Simulation summary

1. FeB-type TiSi(010) slab (space group Pnma, no. 62), 5.4 Å thick layer: DFT (LDA) near-Fermi-level density of states (DOS, window half-width ≈ 0.2 eV) 0.618 states/eV per atom
2. Bi₃AlGa₂ (space group I4̄m2, no. 119): DFT-PBEsol (remark: doubtful) near-Fermi-level density of states (DOS, window half-width ≈ 0.2 eV) 0.064 states/eV per atom
3. MoReS4 (space group Pmmn), sheet, 1 layer: DFT-PBE near-Fermi-level density of states (DOS, window half-width ≈ 0.2 eV) 0.508 states/eV per atom
4. NiCoFe(010) slab (space group Imm2, no. 44), 5.3 Å thick layer: DFT-PBE near-Fermi-level density of states (DOS, window half-width ≈ 0.2 eV) 1.192 states/eV per atom, spin polarisation near the Fermi level -71.85 %, largest local spin magnetic moment μ_spin 2.955 μB
5. BP, film with its surfaces parallel to the (110) planes, about 10 Å thick, with antimony in place of the outermost phosphorus: DFT-PBEsol near-Fermi-level density of states (DOS, window half-width ≈ 0.2 eV) 0.183 states/eV per atom
6. fluorite-type Al₂Pt(111) slab (space group Fm3̄m, no. 225), 13.6 Å thick layer: revPBE (remark: doubtful) near-Fermi-level density of states (DOS, window half-width ≈ 0.2 eV) 0.453 states/eV per atom
7. CuAl(110) slab (space group P4/mmm, no. 123), 11.8 Å thick layer: DFT-PBEsol near-Fermi-level density of states (DOS, window half-width ≈ 0.2 eV) 0.345 states/eV per atom
8. SnNiCuAg(110) slab (space group F4̄3m, no. 216), 8.9 Å thick layer: DFT (LDA) near-Fermi-level density of states (DOS, window half-width ≈ 0.2 eV) 0.459 states/eV per atom
9. Al₃Ru₂, film with its surfaces parallel to the (001) planes, ≈14-Å-thick layer: DFT-PBEsol (remark: doubtful) near-Fermi-level density of states (DOS, window half-width ≈ 0.2 eV) 0.206 states/eV per atom
10. SnAuAg(100) slab (space group I4mm, no. 107), 3.7 Å thick layer: revPBE (remark: doubtful) near-Fermi-level density of states (DOS, window half-width ≈ 0.2 eV) 0.625 states/eV per atom
11. NbTiBa₂S₆ (space group P3̄m1, no. 164): DFT-PBE near-Fermi-level density of states (DOS, window half-width ≈ 0.2 eV) 0.110 states/eV per atom
12. Al₂CuAg₂(010) slab (space group Immm, no. 71), 7.8 Å thick layer: DFT (LDA) near-Fermi-level density of states (DOS, window half-width ≈ 0.2 eV) 0.410 states/eV per atom
13. GeSb₂Te₄(101̄1) slab (space group R3̄m, no. 166), 3.8 Å thick layer: DFT (LDA) near-Fermi-level density of states (DOS, window half-width ≈ 0.2 eV) 0.491 states/eV per atom
14. L10 ZnPt(110) slab (space group P4/mmm, no. 123), 6.1 Å thick layer: DFT (LDA) (remark: doubtful) near-Fermi-level density of states (DOS, window half-width ≈ 0.2 eV) 0.331 states/eV per atom
15. B2 AlIr(110) slab (space group Pm3̄m, no. 221), 8.5 Å thick layer: DFT-r2SCAN near-Fermi-level density of states (DOS, window half-width ≈ 0.2 eV) 0.378 states/eV per atom
16. D0a AlCu₃(100) slab, 8.5 Å thick layer: DFT-PBE near-Fermi-level density of states (DOS, window half-width ≈ 0.2 eV) 0.401 states/eV per atom
17. TiMnSb₂(112̄0) slab (space group P3̄m1, no. 164), 8.0 Å thick layer: DFT-PBEsol near-Fermi-level density of states (DOS, window half-width ≈ 0.2 eV) 0.724 states/eV per atom, spin polarisation near the Fermi level 7.94 %, largest local spin magnetic moment μ_spin 3.734 μB
18. Al (space group Fm-3m), (001) surface, 6.0 Å film: DFT (LDA) (remark: doubtful) near-Fermi-level density of states (DOS, window half-width ≈ 0.2 eV) 0.372 states/eV per atom
19. CdLi(110) slab (space group Fd3̄m, no. 227), 9.2 Å thick layer: PBE+D3(BJ) near-Fermi-level density of states (DOS, window half-width ≈ 0.2 eV) 0.332 states/eV per atom
20. TiHfC₂(110) slab (space group P4/mmm, no. 123), 8.9 Å thick layer: DFT-PBE near-Fermi-level density of states (DOS, window half-width ≈ 0.2 eV) 0.172 states/eV per atom
21. α-Nb₂C(100) slab (space group Pnma, no. 62), 16.3 Å thick layer: DFT-r2SCAN near-Fermi-level density of states (DOS, window half-width ≈ 0.2 eV) 0.471 states/eV per atom
22. HfSe(112̄0) slab (space group P6̄m2, no. 187), 3.5 Å thick layer: rSCAN near-Fermi-level density of states (DOS, window half-width ≈ 0.2 eV) 1.168 states/eV per atom
23. CuAu(100) slab (space group Pmmn, no. 59), 5.6 Å thick layer: DFT (LDA) near-Fermi-level density of states (DOS, window half-width ≈ 0.2 eV) 0.279 states/eV per atom
24. NiPt (space group C2/m): DFT-r2SCAN near-Fermi-level density of states (DOS, window half-width ≈ 0.2 eV) 1.036 states/eV per atom, spin polarisation near the Fermi level -69.86 %, largest local spin magnetic moment μ_spin 0.981 μB; vs experimental value: Ni0.5Pt0.5 (alloy, Fm-3m): ordered moment 0.28 μB (for Ni, magnetic diffuse neutron scattering)
25. YCaAsS (space group P4/mmm, no. 123): DFT-PBEsol near-Fermi-level density of states (DOS, window half-width ≈ 0.2 eV) 0.039 states/eV per atom, Hill-averaged shear modulus G_H 49.18 GPa, Young's modulus E in the Hill approximation 120.1 GPa, single-crystal elastic constant C11 132.2 GPa, single-crystal elastic constant C12 63.23 GPa, single-crystal elastic constant C13 23.14 GPa
26. hexagonal Ag2O (space group P-3m1): DFT-PBEsol near-Fermi-level density of states (DOS, window half-width ≈ 0.2 eV) 0.627 states/eV per atom, average band velocity magnitude at E_F 3.877 10⁵ m/s
27. ZrHfH₄(010) slab (space group C2/m, no. 12), 3.5 Å thick layer: DFT-PBE near-Fermi-level density of states (DOS, window half-width ≈ 0.2 eV) 0.470 states/eV per atom
28. NiCoGeSi₃ (space group R3m, no. 160): DFT-PBEsol near-Fermi-level density of states (DOS, window half-width ≈ 0.2 eV) 0.209 states/eV per atom
29. NbTiGe₄(110) slab (space group F222, no. 22), 4.4 Å thick layer: DFT-PBE near-Fermi-level density of states (DOS, window half-width ≈ 0.2 eV) 0.529 states/eV per atom
30. NiCuSrAs₂(100) slab (space group I4̄m2, no. 119), 6.2 Å thick layer: DFT-PBEsol near-Fermi-level density of states (DOS, window half-width ≈ 0.2 eV) 0.571 states/eV per atom
31. WCuAl4 (space group Cmme), (110) surface, 9.0 Å film: r2SCAN+SOC near-Fermi-level density of states (DOS, window half-width ≈ 0.2 eV) 0.449 states/eV per atom
32. SnPbAg(110) slab (space group Fmmm, no. 69), 9.9 Å thick layer: DFT-r2SCAN (remark: doubtful) near-Fermi-level density of states (DOS, window half-width ≈ 0.2 eV) 0.426 states/eV per atom